Simulation summary

## LuMn2Ge2 (I4/mmm), (100) surface, 3.8 Å film
PBEsol results
magnetic moment per atom: 1.12 μB/atom

## Cu3K2RbAs2 (R-3m), V_K⁰, 32-atom cell, from the pure elements
r2SCAN+rVV10 results
formation enthalpy: 2.00 eV

## PtW4Ta5 (P4/mmm)
MACE-MPA-0 (machine-learned potential) results
compression modulus: 277 GPa

## RbAg3Te2 (P-3m1), neutral H interstitial, 36-atom cell
DD-RSH-CAM results
remark: doubtful
theoretical maximum bandgap in the neighbourhood of the Fermi energy: 1.615 eV

## NbZr2Hf2S10 (P3m1), V_S⁰ (site 1 of 10), 45-atom cell
r2SCAN+D3(BJ) results
average outward movement of the atoms coordinating the defect site: 0.281 Å
maximum host-atom displacement Δr_max: 0.306 Å

## SnPt2Se6 (P-31m)
HSE06+D3(BJ) results
theoretical band gap: 1.13 eV

## Zn2CdTe3 (Cmc2_1)
r2SCAN+SOC results
harmonic mean of the directional hole effective masses: 0.221 mₑ

## K2GeF6 (potassium hexafluorogermanate) (P-3m1)
PBEsol results
V/N: 14.2 Å³ per atom
measured: volume = 14.13 Å³/atom (diffraction)

## ZnHg2Mg2S5 (Cm), Hg_S⁰ (next to 1 Hg and 3 Mg), 30-atom cell, from the pure elements
LDA results
remark: doubtful: it includes the strain energy of another functional's geometry
formation enthalpy: 3.72 eV

## HfTiZn2 (P4/mmm), W substituting for Ti, 1 in 8
r2SCAN results
substitutional energy: 1.84 eV

## RhSrGe3(100) surface (I4mm), 4.4 Å film
PBEsol results
average DOS within approximately ±0.2 eV of the Fermi level: 0.700 states/eV per atom

## Pt3Rh8 (C2/m), V_Rh⁰ (site 1 of 4), 33-atom cell, Rh-rich
HSE06 results
remark: doubtful: it includes the strain energy of another functional's geometry
formation enthalpy: 1.41 eV

## Heusler FeCo2Ge (Fm-3m), Al substituting for Co, 1 in 16
r2SCAN+rVV10 results
average DOS within approximately ±0.4 eV of the Fermi level: 0.409 states/eV per atom
spin polarization P close to the Fermi level: -30.96 %
total magnetization of the cell: 47.56 μ_B
max. atomic spin moment ms: 3.184 μ_B

## Co2ZnGe (P4/mmm)
MACE-MPA-0 (machine-learned potential) results
remark: without LO-TO splitting
highest optical phonon frequency at Γ: 220 cm-1

## AgYNa2I6 (R3), V_I⁰ (4-fold site), 30-atom cell, from the pure elements
PBEsol results
formation enthalpy: 3.03 eV

## Sn8AgAu4Pd3 (P-3m1), Ag_Au⁰ (next to 2 Pd and 6 Sn), 48-atom cell
HSE06 results
average DOS within approximately ±0.4 eV of the Fermi level: 0.297 states/eV per atom